1. NiCuK2F6 (#139), substitutional calcium impurity at the potassium site, 1 of 6 replaced: PBEsol ΔE_sub -2.44 eV
2. Cu2B2SSe3 (#5), substitutional phosphorus impurity at the sulfur site, 1 of 4 replaced: r2SCAN+D4 (remark: doubtful: the moment doesn't fit the electron count, so bands are partly filled on this k-mesh) total spin moment per cell 0.887 Bohr magnetons, largest atomic spin magnetic moment 0.139 Bohr magnetons
3. SmKF4 (001) (#62), 15.3 Å thin film: r2SCAN total magnetic moment per atom 0.83 μ_B/atom
4. Al3TaTi2 (010) (#65), 17.8 Å thin film: MS-B86bl density of electronic states g(E) within roughly 0.2 eV on either side of the Fermi level 0.679 states/eV per atom
5. Al2Au4YMg (#166), neutral magnesium vacancy defect, supercell of 32 atoms: HSE06 density of electronic states g(E) within roughly 0.4 eV on either side of the Fermi level 0.290 states/eV per atom
6. Pd4YP2 (#136): r2SCAN density of electronic states g(E) within roughly 0.4 eV on either side of the Fermi level 0.563 states/eV per atom
7. Zn2CuY3Mg3 (10-10) (#189), 12.8 Å thin film: PET-OMat-S (machine-learned potential) surface formation energy 1.08 J/m2
8. NiNbTi (010) (#46), 9.1 Å thin film: PBEsol surface formation energy 2.53 J/m2
9. NiCs2Br5 (100) (#107), 7.5 Å thin film: r2SCAN+rVV10 largest atomic spin magnetic moment 0.897 Bohr magnetons
10. ReSTe (F-43m), W substituting for Re, 1 in 16: r2SCAN lattice parameter along the a axis 10.14 angstrom, mean distance between the dopant and its 3 nearest neighbours 2.341 angstrom, ΔV_atom/V_atom 0.109 %
11. Zr3Se4 (#12): PET-MAD-S 1.6 (machine-learned potential) formation enthalpy -1.55 eV per atom
12. InCuS2 (010) (#33), 7.7 Å thin film: HSE06 calculated lowest direct band-gap energy E_dir 1.943 eV [expt.: bulk InCuS2 (chalcopyrite, I-42d): band gap 1.5 eV]
13. RbNiBr3 (P63/mmc), (10-10) surface, 6.3 Å film: PBEsol+SOC (remark: not the ground state; doubtful: it includes the strain energy of another functional's geometry) surface formation energy 0.10 J/m2
14. Cu2NiPd3 (110) (#123), 4.1 Å thin film: HISS calculated band gap Eg 0.00 eV
15. KF (Pm-3m), S substituting for F, 1 in 16: HSE06 calculated widest band gap in the vicinity of the Fermi level 4.760 eV, calculated highest occupied to lowest unoccupied eigenvalue gap 1.434 eV, total spin moment per cell 1 Bohr magnetons, largest atomic spin magnetic moment 0.741 Bohr magnetons [expt.: undoped KF (Fm-3m): band gap 10.8 eV]
16. MnPd6In (P4/mmm), neutral Mn vacancy, 32-atom cell: HSE06 density of electronic states g(E) within roughly 0.4 eV on either side of the Fermi level 0.505 states/eV per atom, spin polarization near EF -31.32 %, total spin moment per cell 17.33 Bohr magnetons, largest atomic spin magnetic moment 4.458 Bohr magnetons
17. SnMoTe4 (P-6m2), neutral H interstitial, 24-atom cell, from the pure elements: PET-MAD-S 1.6 (machine-learned potential) (remark: doubtful: it includes the strain energy of another functional's geometry) ΔEf 0.87 eV
18. Ga2Mg5 (001) (#15), 11.3 Å thin film: HSE06 (remark: doubtful: it includes the strain energy of another functional's geometry) surface formation energy 0.80 J/m2
19. In3Cu2RhMg3 (10-10) (#189), 6.6 Å thin film: PBEsol density of electronic states g(E) within roughly 0.2 eV on either side of the Fermi level 0.431 states/eV per atom
20. SrBaS2O8 (#164): vdW-DF2 calculated widest band gap in the vicinity of the Fermi level 4.574 eV, calculated highest occupied to lowest unoccupied eigenvalue gap 4.574 eV
21. WSTe (Imm2): r2SCAN+D3(BJ) effective mass of electrons 0.50 m_0
22. Mg2CaAsSb (11-20) (#156), 6.7 Å thin film: HSE06 calculated band gap Eg 1.48 eV
23. Ni6BSi2 (#157), neutral nickel vacancy defect (13-fold site), 27-atom supercell, referenced to the pure elements: PET-OMat-S (machine-learned potential) ΔEf 1.19 eV
24. In9Au16Pd2 (#107), two dopants in close proximity: r2SCAN+SOC (remark: doubtful: it includes the strain energy of another functional's geometry) pair binding energy (negative = bound) 0.015 eV
25. Ti2NbHfC4 (#2): TM density of electronic states g(E) within roughly 0.4 eV on either side of the Fermi level 0.236 states/eV per atom
26. Cd3Mg2STe4 (#44): GW (G0W0@PBEsol) calculated band gap Eg 1.68 eV
27. Cd2OS (110) (#122), 5.8 Å thin film: vdW-DF3-opt1 ionization potential (IP) 5.88 eV
28. In2CeLa2 (#71): PBEsol formation enthalpy -0.32 eV per atom
29. CdCaBaSb2 (#36), neutral barium vacancy defect, 30-atom supercell, referenced to the pure elements: HSE06 (remark: doubtful: it includes the strain energy of another functional's geometry) ΔEf 4.38 eV
30. Sn2Co (#140): LDA density of electronic states g(E) within roughly 0.2 eV on either side of the Fermi level 0.483 states/eV per atom
31. Ta3Nb4 (I4/mmm), Zr substituting for Ta (site 1 of 2), 1 in 15: r2SCAN+SOC (remark: doubtful: it includes the strain energy of another functional's geometry) ΔE_sub 0.40 eV
32. GaNb (001) (#141), 14.8 Å thin film: HSE06 electron work function 4.04 eV